Simulation summary

Crystal & Symmetry & System & Method & Remark & Result & measured \\
\hline
InGa$_{5}$As$_{6}$ & P3m1 & - & MACE-MPA-0+D3(BJ) (machine-learned potential) & without LO-TO splitting & highest Γ-point phonon frequency 259 cm^-1 & - \\
FeB-type TiSi & Pnma & - & WC & - & D(E) averaged from about 0.2 eV below to about 0.2 eV above E$_{F}$ 0.298 states/eV per atom & - \\
ZnMnTe$_{2}$ & P$\bar{3}$m1 & - & DFT (LDA) & not the ground state; without LO-TO splitting & highest Γ-point phonon frequency 166 cm^-1 & - \\
Au2NiAg & F-43m & on the lattice of Cu2NiAg & PET-OMat-S (machine-learned potential) & without LO-TO splitting & highest Γ-point phonon frequency 261 cm^-1 & - \\
As$_{3}$AlB$_{2}$N$_{6}$ & Amm2 & - & DFT-r2SCAN & doubtful: it includes the strain energy of another functional's geometry & E$_{form}$ 0.09 eV per atom & - \\
wurtzite CdSe & - & (0001)-plane biaxial strain: +1.5%, cell clamped out of plane & DFT-PBEsol & - & average nearest-neighbour interatomic distance 2.656 Å; minimum distance from Cd to its nearest neighbors 2.656 Å; d$_{max}$ from Cd to its first coordination shell 2.657 Å & - \\
Ba2TiSnO6 & P4/mmm & -3% biaxial strain in the (110) plane & DFT (LDA) & - & ⟨σ$_{∥}$⟩ (tension positive) -12.65 GPa & - \\
PbZrO3 & Amm2 & -2.4% uniaxial strain along [100], other dimensions held & DFT-PBEsol & - & calculated electronic band gap 2.59 eV & - \\
Nb3WPd4Si4 & Pm & - & DFT-PBE & - & D(E) averaged from about 0.4 eV below to about 0.4 eV above E$_{F}$ 0.530 states/eV per atom & - \\
HfSiO$_{4}$ & Cmmm & - & DFT-PBE & - & E$_{form}$ -2.92 eV per atom & HfSiO4 (I41/amd): formation enthalpy = -2050 kJ/mol (powder, 298 K, drop solution calorimetry) \\
tetragonal WO$_{3}$ & P4/ncc & - & DFT-PBE & - & volume per atom 14.2 A^3/atom & volume = 13.74 Å³/atom (diffraction) \\
alpha-Si$_{3}$N$_{4}$ & - & -2.4% uniaxial deformation along [11$\bar{2}$0] & DFT-PBE & - & mean ε$_{trans}$ 0.589 % & - \\
WMoSi & P3m1 & - & revPBE & doubtful: it includes the strain energy of another functional's geometry & E$_{form}$ 0.22 eV per atom & - \\
Cu$_{2}$ZnGeTe$_{4}$ & I$\bar{4}$ & (001)-plane biaxial strain: +1.6%, cell clamped out of plane & MACE-MPA-0 (machine-learned potential) & - & strain energy per atom 4.237 meV atom⁻¹; ⟨σ$_{∥}$⟩ (tension positive) 1.446 GPa & - \\
WRu$_{3}$N$_{4}$ & P$\bar{3}$m1 & - & DFT (LDA) & - & volume per atom 9.6 A^3/atom & - \\
Cs$_{5}$LiSe$_{3}$ & P$\bar{6}$2m & pressure: 2 GPa & HSE06@PBE & - & calculated electronic band gap 2.18 eV & - \\
rock-salt LaN & Fm-3m & - & DFT (LDA) & - & volume per atom 18.0 A^3/atom & volume = 18.62 Å³/atom (diffraction) \\
TaReS2Se2 & P-6m2 & - & DFT-PBE & doubtful: it includes the strain energy of another functional's geometry & E$_{form}$ -0.54 eV per atom & - \\
SbPO5 & C2/c & - & DFT (LDA) & - & average electron effective mass 0.67 mₑ & - \\
Pt$_{4}$PbBi$_{2}$Sb & Pmm2 & (001) in-plane biaxial strain of +3% & DFT-PBE & - & calculated electronic band gap 0.00 eV & - \\
Sr$_{2}$PbTiO$_{6}$ & P4mm & - & DFT (LDA) & - & average electron effective mass 0.33 mₑ & - \\
Sb$_{4}$N$_{3}$F$_{3}$ & C2/m & - & DFT-PBEsol & - & volume per atom 15.1 A^3/atom & - \\
CrMoN$_{2}$ & P$\bar{3}$m1 & - & DFT-PBEsol & - & density ρ 8.260 g/cc; average nearest-neighbour interatomic distance 2.051 Å; lattice parameter along the a axis 2.764 Å; lattice parameter c 5.348 Å; average Cr-site bond length (6 nearest neighbors) 2.019 Å & - \\
ThPt$_{2}$Si$_{2}$ & P4/nmm & (001) in-plane biaxial strain of -2% & CHGNet 0.3.0 (machine-learned potential) & without LO-TO splitting & highest Γ-point phonon frequency 289 cm^-1 & - \\
GaN & - & sheet & PBE0@PBE & - & conduction band minimum below the vacuum level 2.45 eV & - \\
Ag4SSe & Amm2 & - & PW91 & - & m$_{h}$* (harmonic average over directions) 0.412 mₑ & - \\
CdI2-type SnSe$_{2}$ & - & - & PBE+D3(BJ) & - & volume per atom 25.6 A^3/atom & volume = 25.64 Å³/atom (diffraction) \\
stishovite (SiO$_{2}$) & P4$_{2}$/mnm & - & GW (G0W0@PBE) & - & calculated electronic band gap 7.53 eV & optical gap = 8.75 eV (single crystal, 290 K, optical absorption threshold) \\
HfSi$_{3}$C$_{2}$Ge$_{2}$ & P3m1 & - & PET-MAD-S 1.6 (machine-learned potential) & without LO-TO splitting & highest Γ-point phonon frequency 839 cm^-1 & - \\
ordered Ba$_{0.5}$Sr$_{0.5}$ZrO$_{3}$ & Imm2 & - & DFT-PBE & doubtful: the cell may not be fully relaxed & E$_{form}$ -3.28 eV per atom & - \\
Ag$_{2}$CO$_{3}$ & P2$_{1}$/m & (100)-plane biaxial strain: +4.5%, cell clamped out of plane & DFT-PBEsol & without LO-TO splitting & highest Γ-point phonon frequency 1455 cm^-1 & - \\
ordered Na$_{0.5}$Li$_{0.5}$Ta$_{0.5}$Nb$_{0.5}$O$_{3}$ & R3 & (0001) in-plane biaxial strain of +0.75% & HSE06@PBE & - & calculated electronic band gap 5.02 eV & - \\